FeNi<sub>2</sub> in No. 65, biaxially strained by +0.75% in the (100) plane | PBE | volume per atom: 11.2 Å3/atom
As<sub>2</sub>Zr in No. 62, biaxially strained by +1.5% in the (100) plane | PET-OMAD-S (machine-learned potential) | volume per atom: 19.0 Å3/atom; vs observed: unstrained As2Zr (Pnma): volume = 18.87 Å³/atom (diffraction)
Mg4H7F in Amm2, -1% uniaxial strain along [010] | PBEsol | volume per atom: 10.1 Å3/atom
NbWCN in Pmm2 | PET-OMat-S (machine-learned potential) | volume per atom: 10.9 Å3/atom
Hf<sub>3</sub>O<sub>8</sub>Sn in No. 38, +1.5% [001] uniaxial strain | PET-OMat-S (machine-learned potential) | volume per atom: 11.6 Å3/atom
Al<sub>2</sub>Co<sub>9</sub>Ni in No. 164, under 2.5 GPa pressure | SevenNet-l3i5 (machine-learned potential) | volume per atom: 11.0 Å3/atom
CoFe<sub>5</sub>Se<sub>6</sub> in No. 164 | MACE-MPA-0 (machine-learned potential) | volume per atom: 15.8 Å3/atom
GaLi in No. 227 | r2SCAN | volume per atom: 14.9 Å3/atom; vs observed: volume = 14.67 Å³/atom (diffraction)
ordered Sn<sub>0.125</sub>Si<sub>0.375</sub>Ge<sub>0.5</sub> in No. 38, biaxially strained by -2% in the (010) plane | PBE | volume per atom: 23.1 Å3/atom
TeZn in No. 186, -0.75% [11-20] uniaxial strain | PBE | volume per atom: 30.5 Å3/atom; vs observed: unstrained TeZn (F-43m): volume = 28.22 Å³/atom (diffraction)
HfTi3O8 in P-4m2 | CHGNet 0.3.0 (machine-learned potential) | volume per atom: 12.3 Å3/atom
AgBr<sub>4</sub>Sc in No. 10, -0.8% [001] uniaxial strain | PET-MAD-S 1.6+D3(BJ) (machine-learned potential) | volume per atom: 28.2 Å3/atom